At the r2SCAN with HSE06 band edges level, Fe vacancy in FeGa3 (P42/mnm) (in the growth that favours it most) (remark: further charges may be stable) shows a defect formation energy at mid-gap of 1.46 eV. At the r2SCAN+rVV10 with HSE06 band edges level, interstitial cadmium (Cd(i)) in ordered Cd0.5Zn0.5Se (I-42d) (in the growth regime where the defect forms most readily) (remark: further charges may be stable) shows a defect formation energy at mid-gap of 1.35 eV. At the r²SCAN level, a dilute Zn impurity in D019 SnMn3 (remark: it replaces Mn; with a chemical potential of 0.0 eV for the replaced atom) shows a solution energy E_sol (elemental solute reference) of 0.09 eV. Experimentally, TlLaGeSe4 (Pbca) has a volume of 28.07 Å³/atom (175 K, diffraction). According to r2SCAN+rVV10, TlLaGeSe4 (Pbca) has a volume per atom of 28.1 Å^3/atom. At the r2SCAN with HSE06 band edges level, zirconium at the yttrium position (Zr(Y)) in YAB (YAl3B4O12) (R32) shows a zero-phonon line energy E_ZPL for capture of a hole by the defect with charge 0 of 4.74 eV, a d_FC (hole capture, initial charge state 0) of 1.06 eV, an average phonon energy for hole capture in charge state 0 of 87 meV, a S (Huang–Rhys, lower bound) for h⁺ capture at q = 0 of 12.3, a ΔE_b (classical, nonradiative hole capture, q = 0) of 3.17 eV and a luminescence peak if a centre of charge 0 captures a hole radiatively of 3.68 eV. At the r²SCAN level, an electron trapped by its own lattice distortion in SmRbO2 (R-3m) (remark: no self-trapped carrier was found) shows a polaron binding energy of 0.00 eV. According to r2SCAN+rVV10 with HSE06 band edges, a vacant selenium site (Va(Se)) in ordered MgTe0.5Se0.5 (P3m1) has a (2+/0) defect level above the top of the valence band of 1.39 eV and a (2+/0) defect level below the bottom of the conduction band of 1.27 eV. According to r²SCAN, the phosphorus-nitrogen pair (P(Si)–N(O)) in hafnon (HfSiO4) (remark: N_O–P_Si(+5) may not be converged) has a (5+/2+) defect level above the top of the valence band of -0.03 eV. According to r2SCAN with HSE06 band edges, indium at the silicon position (In(Si)) in B20 RuSi (in the growth regime where the defect forms most readily) has a defect formation energy at mid-gap of 1.39 eV. According to HSE, MnBaO2Se(010) (Cmcm) (terminated by Se over Ba, from the bulk band edges) has an E_vac − E_CBM of 4.50 eV. At the r²SCAN level, a neutral vacant nickel site (Va(Ni)) in InNi4Zr (F-43m) (at the Ni-rich extreme) shows a formation energy E_f of 1.59 eV. According to r2SCAN with HSE06 band edges, interstitial hydrogen (H(i)) in Al2CuAgO4 (P-6m2) has a free-to-bound emission linewidth at room temperature (hole capture in charge state 0) of 0.41 eV. According to r²SCAN, the (100) surface of half-Heusler TiNiSn (F-43m) (ending in Ni over TiSn) has an E_vac − E_F of 3.94 eV. According to HSE, a vacant barium site (Va(Ba)) in benitoite-type BaSi4O9 has a ZPL of the conduction-band-to-defect transition (initial charge state -1) of 5.22 eV, a relaxation energy for electron capture in charge state -1 of 1.39 eV, an average phonon energy ⟨ħω⟩ for electron trapping at a defect of charge -1 of 91 meV, a Huang–Rhys factor S (lower bound, electron capture, q = -1) of 15.2, a classical NMP barrier (e⁻ capture, initial charge state -1) of 2.63 eV and a free-to-bound emission peak (radiative electron capture, initial q = -1) of 3.83 eV. At the HSE level, the (01-12) surface of ZnRhF6 (R-3) (ending in F over 2 F, from the bulk band edges) shows an E_vac − E_CBM of 8.14 eV. At the r2SCAN with HSE06 band edges level, interstitial Sr in Sr2ZnO3 (Pnma) (in the growth that favours it most) (remark: further charges may be stable) shows a formation energy at the VBM for charge state +2 of -0.04 eV, a formation energy at the VBM for charge state +1 of 4.14 eV and a formation energy at the VBM for charge state 0 of 8.41 eV. At the HSE level, C8H2Mn2O6(11-20) (R-3) (terminated by MnO over O, from the bulk band edges) shows an E_vac − E_CBM of 2.52 eV. According to r2SCAN with HSE06 band edges, chlorine at the oxygen position (Cl(O)) in KPO3 (P21/c) (at (0.27, 0.55, 0.03) on a 4e lattice site) has a (+/−) defect level above the top of the valence band of 3.95 eV and a (+/−) defect level below the bottom of the conduction band of 3.09 eV. At the r²SCAN level, RuYCaSrO6(011) (Pc) (terminated by half a plane of Y over O, from the bulk band edges) shows an ionization potential (IP) of 2.95 eV. At the HSE level, interstitial hydrogen (H(i)) in TiS2 (R-3m) shows a (+/0) defect level above the top of the valence band of 0.66 eV and a (+/0) defect level below the bottom of the conduction band of 0.00 eV. According to r2SCAN+rVV10 with HSE06 band edges, aluminum at the silicon position (Al(Si)) in Ge2SiS4 (P21/c) has a (0/−) defect level above the top of the valence band of 0.68 eV and a (0/−) defect level below the bottom of the conduction band of 2.37 eV. According to r2SCAN+rVV10, Sb3O4F (Cc) has an exfoliation energy of 26.3 meV/Å², an energy cost per atom of exfoliating a layer of 45 meV atom⁻¹, an interlayer binding energy without relaxation of the isolated layer of 41.1 meV/Å² and an exfoliation energy from a more stable stacking of 34.0 meV/Å². According to r2SCAN+rVV10 with HSE06 band edges, bismuth at the lead position (Bi(Pb)) in β-PbO (Pbcm) (in the growth regime where the defect forms most readily) (remark: further charges may be stable) has a formation energy at the VBM for charge state +1 of -1.91 eV, a formation energy at the VBM for charge state -1 of 4.08 eV, a formation energy at the VBM for charge state -2 of 7.12 eV and a formation energy at the VBM for charge state -3 of 10.01 eV. According to r²SCAN, a vacant sulfur site (Va(S)) in zinc-blende ZnS has a (2+/0) defect level above the top of the valence band of 1.17 eV, a (0/−) defect level above the top of the valence band of 2.51 eV and a (−/2−) defect level above the top of the valence band of 2.54 eV. According to r2SCAN+rVV10 with HSE06 band edges, Al on Ca's site in Ba2CaAl2As4 (C2/m) (in the growth that favours it most) has a defect formation energy at mid-gap of 0.84 eV. According to HSE, Be2ZnS3(100) (Fdd2) (terminated by S over ZnBe2S, from the bulk band edges) has an E_vac − E_CBM of 2.82 eV. At the r²SCAN level, the potassium-sulfur pair (K(i)–S(O)) in alpha-quartz SiO2 (P3221) (remark: the host may rearrange around S_O–K_i(0); the host may rearrange around S_O–K_i(-1)) shows a metastable (0/−) defect level above the top of the valence band of 4.68 eV. According to HSE, B on Al's site next to Sc on Al's site in wurtzite AlN (P63mc) has a binding energy of the complex (positive means attraction) for B(Al)^• + Sc(Al)^× ⇌ (B(Al)–Sc(Al))^• of 0.42 eV, a binding energy of the complex (positive means attraction) for B(Al)^× + Sc(Al)^× ⇌ (B(Al)–Sc(Al))^× of 0.13 eV and a binding energy of the complex (positive means attraction) for B(Al)^× + Sc(Al)^× + e⁻ ⇌ (B(Al)–Sc(Al))′ of 0.20 eV. At the HSE level, P on Ge's site next to a vacancy of O in α-quartz GeO2 (P3121) shows a binding energy of the complex (positive means attraction) for E_F = E_v + E_g/2 of -1.04 eV. At the r²SCAN level, Rh(111) (terminated by Rh over Rh) shows an isotropic part of the surface stress tensor (positive for tension) of 2.8 N/m. At the r²SCAN level, the (100) surface of CsCl-type LaCd (Pm-3m) (ending in Cd over La) shows an E_vac − E_F of 3.91 eV. According to r2SCAN with HSE06 band edges, europium at the strontium position (Eu(Sr)) in brownmillerite GaScSr2O5 has an unpaired electron number in the q = +1 state of 6 and an unpaired electron number in the q = 0 state of 7.